Crystal  Space group  Case  Method  Remark  Result  measured
In5Ga2P6As  R3m  -  DFT-r2SCAN  doubtful: it includes the strain energy of another functional's geometry  formation energy from the elements -0.37 eV/atom  -
Mg3P2  C2/m  -2.4% biaxial strain in the (001) plane  DFT-HSE06  -  maximum first-shell bond length around magnesium 3.028 Å; strain perpendicular to the (001) plane 1.298 %  -
MgTe  F-43m  at 1.5 GPa  DFT-r2SCAN  -  atomic volume 32.5 A^3/atom  MgTe (P63mc) at ambient pressure: volume 33.00 Å³/atom (diffraction)
orthorhombic carbon dioxide (CO₂)  Pbcn  -  HSE06+D3  -  conduction-band effective mass 0.71 m_e  -
AgAu3Sn  C2/c  -  DFT (LDA)  -  DOS within ~0.2 eV of EF 0.287 states/eV per atom  -
orthorhombic N4 Ru3 Zr1  Cmmm  -  DFT-PBEsol  -  density 9.330 g/cm³; mean nearest-neighbour distance 2.116 Å; a-axis length 5.650 Å; lattice constant b 8.663 Å; lattice parameter c 3.276 Å; average of the 6 shortest interatomic distances from the Ru site 2.139 Å  -
rhombohedral Mg2 Ni9 Sc1  R3̄m  -  DFT-r2SCAN  -  theoretical band gap 0.00 eV  -
rhombohedral La1 S2 Tl1  R3̄m  in the LaTlSe₂ lattice  DFT-PBEsol  -  K0 29 GPa  -